Simulation summary

HSE gives ordered Zr0.8Ti0.2N [I4/m, no. 87] a density of states within about 0.2 eV of the Fermi level of 0.336 states/eV per atom.
GGA-PBEsol gives LaMoO4(010) surface [C2/c, no. 15] (film thickness 17.2 Å) a net moment of 0.2 μB/atom.
HSE predicts that an O_P center (site 2 of 2) in AuP5Sr8 [I-4, no. 82] (site fraction 1/10) has a calculated widest gap near the Fermi level of 0.904 eV, a calculated gap between filled and empty levels of 0.406 eV, a net spin moment of the cell of 1 μB and a largest spin moment on one atom of 0.048 μB.
r²SCAN+SOC gives a N_i^{0} center in Ir6MoRh [P-6m2, no. 187] (periodic cell with 24 atoms) a density of states within about 0.4 eV of the Fermi level of 0.873 states/eV per atom.
SevenNet-0 (machine-learned potential) gives Pb4Ti2ZrSnO12 [Fmm2] (remark: doubtful: the cell and its end members may not have kept one structure) an energy of mixing from Pb2TiSnO6 and Pb2TiZrO6 in the Pmm2 structure of -7.112 meV/atom.
GGA-PBEsol predicts that Cu2HgSe2SiTe2 [C2, no. 5] has a calculated gap between filled and empty levels of 0.000 eV.
r²SCAN gives a V_F^{0} center (5-fold site) in CsF2 [I4/mmm, no. 139] (periodic cell with 30 atoms) a mean outward shift of the defect site's first shell of neighbours of 0.168 Å and a largest shift of a host atom of 0.168 Å.
EAM (force field) predicts that FeNiPt(001) surface [C2, no. 5] (film thickness 10.6 Å) has a surface energy of 2.3 J/m2.
PET-MAD-S 1.6 (machine-learned potential) gives a Sn_Ga center in AuGaPd2Sc4 [R-3m, no. 166] (site fraction 1/4) a substitution energy of 0.1 eV.
HSE gives HgTe3Zn2(010) surface [Imm2, no. 44] (film thickness 13.2 Å) a mean distance to the nearest neighbour of 2.653 Å, a distance between the film's outermost nuclei of 11.69 Å and a shortest distance between two atoms of 2.599 Å.
LDA predicts that the (10-11) surface of Li2CaAg2P2 [R-3m] (10.9 Å film) has an electron affinity of 3.6 eV.
HSE predicts that Ir3Zr5 [P63/mcm, no. 193] has a density of states within about 0.4 eV of the Fermi level of 0.696 states/eV per atom.
GGA-PBEsol gives tetragonal tungsten(VI) oxide(101) surface [P4/ncc, no. 130] (film thickness 6.6 Å) a mean distance to the nearest neighbour of 1.789 Å, a distance between the film's outermost nuclei of 5.988 Å and a shortest distance between two atoms of 1.697 Å.
r²SCAN gives a Sb_As center (site 2 of 2) in As4Sc5Se [C2/m, no. 12] (site fraction 1/12) a lattice constant a of 6.733 Å, a lattice constant b of 19.46 Å, a lattice constant c of 3.891 Å, a mean distance from the doped site to its 6 nearest neighbours of 2.837 Å and a change in volume per atom of 1.574 %.
r²SCAN gives a V_Fe^{0} center in FeIr6Mo [P4/mmm, no. 123] (periodic cell with 32 atoms) (remark: not the ground state) a mean outward shift of the defect site's first shell of neighbours of -0.002 Å and a largest shift of a host atom of 0.042 Å.
HSE gives AgRuScY(110) surface [P4mm, no. 99] (film thickness 11.7 Å) a work function of 3.6 eV.
HSE12s gives ordered AlP0.4Sb0.6(100) surface [I-4m2, no. 119] (film thickness 6.2 Å) an electron affinity of 5.0 eV.
GGA-PBEsol predicts that ordered GaP0.4Sb0.6(11-20) surface [R3m, no. 160] (film thickness 8.3 Å) has an electron affinity of 4.1 eV.
GGA-PBEsol predicts that IrPt2RhSc2Zn2 [P-4m2, no. 115] has a density of states within about 0.4 eV of the Fermi level of 0.377 states/eV per atom and an energy of mixing from ScRhPtZn and ScIrPtZn in the F-43m structure of -0.599 meV/atom.
Measurements on undoped CaO (Fm-3m) find a band gap of 7.0 eV. GGA-PBEsol gives an As_O center in quicklime (site fraction 1/16) a calculated widest gap near the Fermi level of 2.200 eV and a calculated gap between filled and empty levels of 0.000 eV.
r²SCAN gives a Zr_Ga^{0} center in C2GaSnZr4 [P-6m2, no. 187] (relative to the pure elements, supercell of 32 atoms) a defect formation energy of 1.9 eV.
GGA-PBEsol predicts that Cu2In4Sr3 [C2/m, no. 12] has a density of states within about 0.2 eV of the Fermi level of 0.504 states/eV per atom, a shear modulus (Hill average) of 24.44 GPa, a Young's modulus (Hill average) of 61.42 GPa, a Poisson's ratio (Hill average) of 0.257, a longitudinal speed of sound in a polycrystal of 3.528 km/s and a transverse speed of sound in a polycrystal of 2.019 km/s.
r²SCAN predicts that a B_i^{0} center in BaCa3Pd [Pm-3m, no. 221] (relative to the pure elements, supercell of 40 atoms) has a defect formation energy of 1.5 eV.
GGA-PBEsol gives CuGaIrZn(100) surface [I-4m2, no. 119] (film thickness 7.6 Å) a density of states within about 0.2 eV of the Fermi level of 0.401 states/eV per atom.
MACE-MPA-0 (machine-learned potential) gives Au7Ga2Zn2 [Imm2, no. 44] a volume of 17 Å³/atom.
r²SCAN predicts that Ba3In4Sr2 [P-3m1, no. 164] has an energy of formation of -0.5 eV/atom.
HSE gives a (010) film of TlF (about 9 Å thick) a calculated band gap of 3.6 eV.
r²SCAN+D3(BJ)-ATM gives AuMg2Rh(110) surface [P4/mmm, no. 123] (film thickness 9.1 Å) a density of states within about 0.2 eV of the Fermi level of 0.377 states/eV per atom.
HSE predicts that a neutral Co interstitial in Rb2CoSe2 [Ibam] (30-atom cell) (remark: not the ground state) has a calculated widest gap near the Fermi level of 1.984 eV, a calculated gap between filled and empty levels of 1.984 eV, a net spin moment of the cell of 19 μB and a largest spin moment on one atom of 2.589 μB.
GGA-PBEsol predicts that CaAu2AgZn2 [P-3m1] has an elastic constant C33 of 67.99 GPa, an elastic constant C44 of 28.77 GPa, a Poisson's ratio (Hill average) of 0.329, a longitudinal speed of sound in a polycrystal of 3.370 km/s, a transverse speed of sound in a polycrystal of 1.700 km/s and an elastic Debye temperature of 214.7 K.
In the lab, Fe (phase not stated) shows a mean surface energy of 2.1 J/m² (generally measured just below melting point). GGA-PBEsol predicts that iron(11-20) surface [P6/mmm, no. 191] (film thickness 5.7 Å) (remark: doubtful) has a surface energy of 2.5 J/m2.
GGA-PBEsol predicts that LiCu2TaSeS3 [Cm] has an energy of formation of -0.8 eV/atom.